Computed values

formula & space group & system & theory & remark & volume [Å³ per atom] & observed \\
\hline
orthorhombic ordered PbHf$_{0.5}$Ti$_{0.5}$O$_3$ & Amm2, orthorhombic & - & DFT (PBE) & - & 13.8 & - \\
orthorhombic O$_6$WY$_2$ & Ccce, orthorhombic & - & DFT (PBEsol) & - & 12.6 & O6WY2 (P212121): volume 13.01 Å³/atom (diffraction) \\
rhombohedral Nb$_2$Ru$_3$Ta$_3$ & R$\bar{3}$m, rhombohedral & - & DFT (PBE) & - & 16.8 & - \\
tetragonal AlN$_3$Sc$_2$ & I4/mmm, tetragonal & biaxial ε$_∥$ = -2.4%, (110) plane & DFT (PBE) & - & 10.3 & - \\
trigonal AgAlCu & P3m1, trigonal & - & DFT (PBEsol) & - & 14.5 & - \\
rhombohedral ordered HgSe$_{0.5}$Te$_{0.5}$ & R3m, rhombohedral & - & PET-OMat-S (machine-learned potential) & - & 33.9 & - \\
orthorhombic ordered WS$_{1.5}$Te$_{0.5}$ & Imm2, orthorhombic & +0.5% uniaxial strain parallel to [100] & PBE+D3(BJ) & - & 19.4 & - \\
rhombohedral Cl$_2$Zn & R$\bar{3}$m, rhombohedral & - & PBE+D3(BJ) & - & 21.3 & Cl2Zn (P21/c): volume 25.33 Å³/atom (diffraction) \\
monoclinic ordered W$_{0.5}$Mo$_{0.5}$SSe & Cm, monoclinic & biaxial ε$_∥$ = -0.75%, (100) plane & PET-OMAD-S+D3(BJ) (machine-learned potential) & - & 17.4 & - \\
YSc2N3 & C2/m & - & MACE-MPA-0+D3(BJ) (machine-learned potential) & - & 12.4 & - \\
trigonal CoIrNi & P3m1, trigonal & - & DFT (PBEsol) & doubtful & 11.9 & - \\
cubic CuSe$_2$ & Pa$\bar{3}$, cubic & - & PET-OMat-S (machine-learned potential) & - & 19.4 & CuSe2 (Pnnm): volume 20.40 Å³/atom (diffraction) \\
Li7TaO6 & R3 & - & DFT (PBEsol) & - & 9.2 & - \\
orthorhombic HfO$_5$W & Pmm2, orthorhombic & - & WC & - & 14.1 & - \\
orthorhombic MnSe$_2$ & Pnma, orthorhombic & - & PET-OMat-S (machine-learned potential) & - & 20.6 & MnSe2 (Pa-3): volume 22.02 Å³/atom (diffraction) \\
monoclinic AlInN$_3$Y & C2/m, monoclinic & - & DFT (PBEsol) & - & 11.7 & - \\
hexagonal As$_2$BiPZn$_3$ & P$\bar{6}$m2, hexagonal & - & MACE-MPA-0 (machine-learned potential) & - & 27.8 & - \\
cubic Ni$_3$Si & Pm$\bar{3}$m, cubic & - & r2SCAN meta-GGA & - & 10.4 & - \\
monoclinic As$_3$F$_3$Y$_4$ & P2/m, monoclinic & - & SevenNet-0 (machine-learned potential) & - & 23.6 & - \\
hexagonal MnS$_6$Ta$_3$ & P6$_3$/mcm, hexagonal & - & DFT (PBE) & - & 16.6 & - \\
hexagonal ordered Ba$_{1.5}$Sr$_{0.5}$H$_3$NSe$_6$ & P$\bar{6}$, hexagonal & pressure: 2 GPa & DFT (PBE) & - & 22.7 & - \\
trigonal Al$_6$NP$_5$ & P31m, trigonal & biaxial ε$_∥$ = +1.2%, (0001) plane & DFT (PBE) & - & 19.3 & - \\
tetragonal ordered In$_{0.75}$Ga$_{0.25}$Se & I$\bar{4}$2m, tetragonal & biaxial ε$_∥$ = +1%, (001) plane & CHGNet 0.3.0 (machine-learned potential) & - & 28.4 & - \\
CaH2 & P42/mnm & - & DFT (PBEsol) & - & 15.2 & CaH2 (Pnma): volume 11.98 Å³/atom (diffraction) \\